Calculations on triclinic Mn-Fe-Au-Pd compound MnFeAu4Pd3 (No. 2) (100% unlike-species pairs, P-1 ordering) with r2SCAN meta-GGA yield an average DOS within approximately ±0.4 eV of the Fermi level of 0.480 states/eV per atom, a spin polarization ratio near the Fermi energy of -39.07 %, a highest spin magnetic moment among all atomic sites of 4.314 μB and a total energy with respect to the Cm-ordered phase of 0.180 meV/atom.
With HSE06 hybrid DFT, we obtain for SrFeRhAs2 (F222) (F222 order) an average DOS within approximately ±0.4 eV of the Fermi level of 0.293 states/eV per atom.
With r2SCAN meta-GGA, we obtain for monoclinic niobium cobalt tin antimonide (Nb8Co4SnSb3) (No. 8) (under biaxial strain of -2.4% in the (100) plane) an average DOS within approximately ±0.4 eV of the Fermi level of 0.826 states/eV per atom, an E_strain of 18.93 meV/atom and a ⟨σ∥⟩ (tension positive) of -3.367 GPa.
With DFT-LDA, we obtain for monoclinic iron silicide (Fe3Si4) (No. 12) (FM spin arrangement) an average DOS within approximately ±0.4 eV of the Fermi level of 0.853 states/eV per atom, a spin polarization ratio near the Fermi energy of -9.08 % and a highest spin magnetic moment among all atomic sites of 1.095 μB.
Calculations on orthorhombic nickel bismuth oxide (NiBi2O6) (No. 58) with r2SCAN meta-GGA yield an average DOS within approximately ±0.4 eV of the Fermi level of 0.273 states/eV per atom.
With rVV10, we obtain for tetragonal plutonium boride (PuB6) (No. 123) an average DOS within approximately ±0.4 eV of the Fermi level of 0.530 states/eV per atom and a highest spin magnetic moment among all atomic sites of 5.210 μB.
With GGA-PBEsol, we obtain for orthorhombic S1 Se1 Si4 Te2 Zr4 (No. 39) an average DOS within approximately ±0.4 eV of the Fermi level of 0.195 states/eV per atom and a total energy with respect to the I4mm-ordered phase of 4.597 meV/atom.
With GGA-PBEsol, we obtain for tetragonal Hf-Zr-Li compound HfZr2Li3 (No. 139) an average DOS within approximately ±0.4 eV of the Fermi level of 1.036 states/eV per atom.
With GGA-PBEsol, we obtain for tetragonal Cr-Cu compound CrCu2 (No. 139) an average DOS within approximately ±0.4 eV of the Fermi level of 0.673 states/eV per atom, a Voigt–Reuss–Hill shear modulus of 40.53 GPa, a Young's modulus (Voigt–Reuss–Hill average) of 111.3 GPa, a maximum zone-centre vibrational frequency of the computational cell of 262.4 cm⁻¹, a highest spin magnetic moment among all atomic sites of 3.011 μB and a Poisson's ratio (Hill) of 0.373.
With GGA-PBEsol, we obtain for monoclinic calcium platinum rhodium silicide (Ca2PtRhSi2) (No. 11) (under biaxial strain of +0.75% in the (001) plane) an average DOS within approximately ±0.4 eV of the Fermi level of 0.526 states/eV per atom, an E_strain of 0.732 meV/atom and a ⟨σ∥⟩ (tension positive) of 0.910 GPa.
Calculations on monoclinic Ni-Ir-Cu compound NiIr2Cu21 (No. 10) with r2SCAN meta-GGA yield an average DOS within approximately ±0.4 eV of the Fermi level of 0.497 states/eV per atom.
With HISS, we obtain for cubic nickel silver selenide (Ni4AgSe8) (No. 216) an average DOS within approximately ±0.4 eV of the Fermi level of 0.381 states/eV per atom.
Calculations on orthorhombic tungsten vanadium boride (W4VB6) (No. 65) with r2SCAN meta-GGA yield an average DOS within approximately ±0.4 eV of the Fermi level of 0.361 states/eV per atom.
With r2SCAN meta-GGA, we obtain for MnGe (P6/mmm) (spins alternating (0001) planes) an average DOS within approximately ±0.4 eV of the Fermi level of 0.550 states/eV per atom, a highest spin magnetic moment among all atomic sites of 2.428 μB and a ΔE vs. FM start of 44.94 meV per Mn atom. As measured, MnGe (B20 cubic, P213) has an ordered moment of 1.83 μB (for Mn, 10 K, neutron powder diffraction).
With r2SCAN meta-GGA, we obtain for monoclinic Hf1 S4 Sn3 Te4 (No. 5) an average DOS within approximately ±0.4 eV of the Fermi level of 0.305 states/eV per atom.
With HSEsol, we obtain for orthorhombic iron copper germanide (FeCuGe) (No. 63) an average DOS within approximately ±0.4 eV of the Fermi level of 0.267 states/eV per atom and a highest spin magnetic moment among all atomic sites of 2.833 μB.
Calculations on hexagonal Ti-Pb compound Ti5Pb3 (No. 193) with GGA-PBEsol yield an average DOS within approximately ±0.4 eV of the Fermi level of 1.034 states/eV per atom.
With r2SCAN meta-GGA, we obtain for HfZr3Zn2Al6 (R3m) an average DOS within approximately ±0.4 eV of the Fermi level of 0.460 states/eV per atom.
Calculations on TiCo6Pt5 (Cmmm) with r2SCAN+rVV10 (remark: doubtful) yield an average DOS within approximately ±0.4 eV of the Fermi level of 0.829 states/eV per atom, a spin polarization ratio near the Fermi energy of -54.79 % and a highest spin magnetic moment among all atomic sites of 1.962 μB.
With AM05, we obtain for orthorhombic titanium ruthenium silicide (TiRu6Si5) (No. 65) (+1% strain applied along the [010] axis) an average DOS within approximately ±0.4 eV of the Fermi level of 0.207 states/eV per atom.
With GGA-PBEsol, we obtain for orthorhombic copper cobalt sulfide (Cu2CoS3) (No. 59) (-0.5% strain applied along the [001] axis) an average DOS within approximately ±0.4 eV of the Fermi level of 0.662 states/eV per atom, an E_strain of 0.022 meV/atom and a uniaxial tensile stress (negative in compression) of -0.149 GPa.
With BLYP, we obtain for monoclinic Co-Ni-Cu-Al compound CoNi2Cu3Al6 (No. 6) an average DOS within approximately ±0.4 eV of the Fermi level of 0.307 states/eV per atom, a spin polarization ratio near the Fermi energy of -2.49 % and a highest spin magnetic moment among all atomic sites of 0.228 μB.
With GGA-PBEsol, we obtain for trigonal Ru-Ni-Sn compound Ru5Ni2Sn4 (No. 156) an average DOS within approximately ±0.4 eV of the Fermi level of 0.873 states/eV per atom, a spin polarization ratio near the Fermi energy of -4.90 % and a highest spin magnetic moment among all atomic sites of 0.610 μB.
With r2SCAN meta-GGA, we obtain for AgTlS2 (Amm2) an average DOS within approximately ±0.4 eV of the Fermi level of 0.276 states/eV per atom.